{"formula": "trigonal AuB₂Ca₃Pd₉", "sg": "P-3m1", "xc": "r²SCAN", "volume per atom [Å³ per atom]": 18}
{"formula": "orthorhombic AsLa₄Te₃", "sg": "Cmmm", "xc": "r2SCAN+rVV10", "volume per atom [Å³ per atom]": 33}
{"formula": "orthorhombic CrVO4", "sg": "Cmcm", "xc": "r2SCAN+U", "volume per atom [Å³ per atom]": 12, "lab value": "volume 11.38 Å³/atom (diffraction)"}
{"formula": "monoclinic Ni₂Y₂Zn₃", "sg": "C2/m", "xc": "r²SCAN", "volume per atom [Å³ per atom]": 17}
{"formula": "VRh5Zn2", "sg": "I4/mmm", "xc": "r²SCAN", "volume per atom [Å³ per atom]": 13}
{"formula": "monoclinic AsCl₂F₆", "sg": "C2/m", "xc": "r2SCAN+rVV10", "volume per atom [Å³ per atom]": 15}
{"formula": "Pr2Nd2NCl5", "sg": "C2/m", "xc": "r2SCAN+rVV10", "volume per atom [Å³ per atom]": 25}
{"formula": "tetragonal As₅Ba₈Br", "sg": "I-4", "xc": "r2SCAN+rVV10", "volume per atom [Å³ per atom]": 35}
{"formula": "monoclinic Bi₂C₄O₆", "sg": "C2/m", "xc": "r2SCAN+rVV10", "volume per atom [Å³ per atom]": 14}
{"formula": "hexagonal AgAs₂Rb₅", "sg": "P6₃/mmc", "xc": "r2SCAN+rVV10", "volume per atom [Å³ per atom]": 38}
{"formula": "monoclinic LiPaSe₃Tl", "sg": "P2₁/m", "xc": "r2SCAN+rVV10", "volume per atom [Å³ per atom]": 28}
{"formula": "tetragonal MgNi₂Ti₂", "sg": "P4/mbm", "xc": "r²SCAN", "volume per atom [Å³ per atom]": 15}
{"formula": "monoclinic Cl₆K₂LiTb", "sg": "P2₁/c", "xc": "r2SCAN+rVV10", "volume per atom [Å³ per atom]": 26}
{"formula": "hexagonal Bi₂Ca₂In", "sg": "P6₃/mmc", "xc": "r2SCAN+rVV10", "volume per atom [Å³ per atom]": 31}
{"formula": "CsFeInF6", "sg": "C2", "xc": "r2SCAN+U", "volume per atom [Å³ per atom]": 20}
{"formula": "LiSrN", "sg": "Pnma", "xc": "r²SCAN", "volume per atom [Å³ per atom]": 17}